Calculated properties

Compound  Symmetry  Theory  Atomic volume [A^3/atom]  observed
Cu2GaTe2Se  Cc  r2SCAN+rVV10  24  -
InSnICl2  #1  r2SCAN+rVV10  34  -
Rb4Ga2S5  P-1  r2SCAN+rVV10  29  -
Pd12CuAu3  #123  DFT (r2SCAN)  15  -
Y4GeTe2Se  #10  r2SCAN+rVV10  27  -
NaLi2AsBr6  #146  r2SCAN+rVV10  26  -
NaCa2LaSe4  P2/m  r2SCAN+rVV10  27  -
HfZrZn17  #160  DFT (r2SCAN)  15  -
MgPd9Te2  #123  DFT (r2SCAN)  16  -
K4AuBrCl2  #10  r2SCAN+rVV10  33  -
NiPd12Cu3  #123  DFT (r2SCAN)  14  -
Cs2Rb3AuP2  #194  r2SCAN+rVV10  37  -
GeSi2As4  #121  DFT (r2SCAN)  22  -
Nb5V3S20  #8  r2SCAN+rVV10  19  -
C18H16  #14  r2SCAN+rVV10  9  volume = 9.89 Å³/atom (300 K, diffraction)
CaSO3  P21/c  DFT (r2SCAN)  13  -